DFT results

| crystal | space group | system | functional | remark | result | observed |
|---|---|---|---|---|---|---|
| Nb3MoRu2 | P4/mmm | neutral Ru vacancy, 24-atom cell, from the pure elements | DFT (PBEsol) | - | defect formation energy 1.9 eV | - |
| Hf5In2 | - | (100) slab, about 13 Å thick ({211} on the underlying cubic axes), with Nb for the outermost Hf | hybrid DFT (HSE06) | - | density of states within about 0.2 eV of the Fermi level 0.587 states/eV per atom | - |
| CaAlF6 | Fm-3m, No. 225 | neutral vacancy on the F sublattice, 32-atom cell, from the pure elements | SevenNet-0 (machine-learned potential) | - | defect formation energy 0.1 eV | - |
| Sr4RuFe3O12 | P4/mmm, No. 123 | neutral vacancy on the Fe sublattice (site 1 of 3), 40-atom cell | hybrid DFT (HSE06) | - | largest spin moment on one atom 3.324 μB | - |
| W4Pt5Cu | P4/mmm, No. 123 | - | DFT (r2SCAN) | - | energy of formation -0.2 eV per atom | - |
| TaNb2WC4 | R3m | (11-20) surface, 6.3 Å film | HSEsol | doubtful: it includes the strain energy of another functional's geometry | surface energy 3.4 J/m² | - |
| LaSAt | R-3m | neutral La interstitial, 24-atom cell, from the pure elements | DFT (LDA) | doubtful: it includes the strain energy of another functional's geometry | defect formation energy 0.7 eV | - |
| monoclinic WO3 | P21/c | Cd substituting for W (site 2 of 2), 1 in 8 | DFT (r2SCAN) | - | lattice constant a 7.454 Å; lattice constant b 7.835 Å; lattice constant c 10.40 Å; mean distance from the doped site to its 6 nearest neighbours 2.219 Å; change in volume per atom 2.530 % | - |
| wurtz-stannite Cu2CdSiS4 | - | Sb substituting for Cd, 1 in 4 | DD-r2SCANH | - | calculated widest gap near the Fermi level 1.389 eV; calculated gap between filled and empty levels 1.389 eV; net spin moment of the cell 1 μB; largest spin moment on one atom 0.311 μB | undoped Cu2CdSiS4 (Pmn21): optical gap = 2.52 eV (at an unstated temperature, by diffuse reflectance spectroscopy) |
| ordered Ni4Zn1.5Hg1.5Ge | Amm2, No. 38 | - | hybrid DFT (HSE06) | - | density of states within about 0.4 eV of the Fermi level 0.354 states/eV per atom | - |
| Ca3STe2 | P63/mmc, No. 194 | - | DFT (LDA) | - | mean electron mass 0.46 electron masses | - |
| cesium tetrafluoroantimonate (CsSbF4) | C2, No. 5 | - | DFT (PBEsol) | - | elastic Debye temperature 130.1 K | - |